Simulation summary

## GaInSc5N7 in R3m, No. 160
r2SCAN results
theoretical density: 5.341 g/cc
⟨dNN⟩: 2.230 Å
unit-cell edge length a: 3.184 Å
length of lattice vector c: 53.88 Å
average distance from the Ga site to its 6 nearest neighbors: 2.182 Å

## ZnCuIrSr in R3m, No. 160, uniaxial [1-100] strain of -1%
PBEsol results
density of electronic states g(E) within roughly 0.2 eV on either side of the Fermi level: 0.448 states/eV per atom
average band velocity magnitude at EF: 4.773 10⁵ m/s
strain energy Es: 0.892 meV atom⁻¹
uniaxial stress (tension positive): -1.405 GPa

## ThOsH6 in R-3m
PBEsol results
lowest zone-centre optic mode frequency (negative when imaginary): 70.98 cm⁻¹
⟨ε∞⟩: 9.783
n_avg (long-wavelength limit, mean over directions): 3.128
ne − no: 0.038

## Au9VNb2 in P-3m1, No. 164
PBEsol+DMFT results
maximum long-time d-shell magnetic moment in the paramagnetic phase: 3.378 Bohr magnetons
largest equal-time local magnetic moment of any d shell: 3.526 Bohr magnetons

## Bi2Ga2Fr2O in C2/m, No. 12
HSE06 results
mean atomic volume: 33.8 Å^3/atom

## Pb3Sn in Pm-3m, No. 221
PBEsol results
mean atomic volume: 29.2 Å^3/atom

## rock-salt SrS in Fm-3m
B3PW91 results
calculated Eg: 3.86 eV
measured: band gap = 4.1 eV

## ordered Mg0.5Hg0.5S in R-3m, No. 166, (0001)-plane biaxial strain: +1%, cell clamped out of plane
DD-RSH-CAM results
calculated minimum direct energy gap: 3.496 eV